Calculations on Al2In2BiAs2Sb (Pmm2) (-3% uniaxial strain along [010], other dimensions held) with DFT (PBE) yield an E_strain of 6.975 meV per atom and a uniaxial stress (tension positive) of -2.566 GPa.
Calculations on MnIrO4 (Cmmm, No. 65) with rSCAN (remark: not the ground state; doubtful) yield an electronic density of states near the Fermi level (within about 0.2 eV) of 0.333 states/eV per atom, a spin polarisation of the electronic states near the Fermi level of 66.61 % and a maximum local spin moment of 2.936 μ_B.
With GW (G₀W₀@PBE), we obtain for ordered In0.5Al0.5P (P-4m2, No. 115) a theoretical direct gap E_g,dir of 2.452 eV. In experiments on In0.5Al0.5P (zincblende random alloy, F-43m), the smallest direct gap is 2.6 eV (film, low-temperature optical absorption).
With DFT (PBE), we obtain for Si8C7Ge (P3m1, No. 156) (remark: doubtful: it includes the strain energy of another functional's geometry) an E_f of -0.11 eV/atom.
With DFT-LDA, we obtain for rock salt hafnium nitride an electronic density of states near the Fermi level (within about 0.2 eV) of 0.312 states/eV per atom and an average Fermi velocity of 10.70 10⁵ m/s.
With revTPSS, we obtain for aluminum nitride (P6_3/mmc, No. 194) (+1.5% strain applied along the [11-20] axis) an atomic volume of 8.6 Å³ per atom. As measured, unstrained AlN (P63mc) has a volume of 10.43 Å³/atom (diffraction).
With PET-OMAD-S (machine-learned potential), we obtain for α-tellurium dioxide (P4_12_12, No. 92) an atomic volume of 14.5 Å³ per atom. Measurements on it find a volume of 14.70 Å³/atom (diffraction).
Calculations on NbTaAg2O6 (R-3, No. 148) with DFT (PBE) (remark: doubtful: it includes the strain energy of another functional's geometry) yield an E_f of -1.89 eV/atom.
Calculations on NbHfSi4 (Amm2, No. 38) with DFT (PBEsol) yield an atomic volume of 15.3 Å³ per atom.
Calculations on Ni4Pt2Fe (R-3m, No. 166) (ε_biax = -0.8% in the (0001) plane) with EAM (force field) yield an atomic volume of 11.8 Å³ per atom.
Calculations on TiMnO2Br2 (Pmm2, No. 25) with rev-vdW-DF2 yield a theoretical E_gap of 0.00 eV.
With DFT (PBEsol), we obtain for TaNbS5 (P2/m) an E_f of -0.65 eV/atom.